## Li2CaAs2 [#139]
HSE results
calculated electronic band gap: 0.00 eV

## Mg9S8F2 [#115]
GGA-PBE results
theoretical density: 2.49 g/cm3
decomposition energy (negative if stable): 39 meV atom⁻¹
cohesive energy Ec: 3.85 eV/atom

## ordered Sr0.8Ca0.2O [#87]
HSEsol results
average volume per atom: 16.0 Å³/atom

## Cs2AgF6 [#139]
r²SCAN results
calculated minimum direct band gap: 0.68 eV

## Y2Rh3Ge [R-3m]
r²SCAN results
modulus of elasticity in shear: 55 GPa
modulus of elasticity in tension: 146 GPa

## Ba4Cu3ReO12 [#156]
r²SCAN results
calculated minimum direct band gap: 0.53 eV

## kalsilite (KAlSiO4) [#173]
r²SCAN results
theoretical density: 2.61 g/cm3
decomposition energy (negative if stable): -52 meV atom⁻¹
cohesive energy Ec: 5.95 eV/atom
experiment: density 2.61 g/cm³ (kalsilite)

## elpasolite Cs2NaYBr6 [Fm-3m]
r2SCAN+rVV10 results
average volume per atom: 35.2 Å³/atom
experiment: volume 36.12 Å³/atom (diffraction)